First-principles data

Task: estimate the MACE-MPA-0 (machine-learned potential) result for zincblende CrP.
Answer: average volume per atom 19.1 Å^3/atom
In experiments on CrP (Pnma), the volume is 12.47 Å³/atom (diffraction).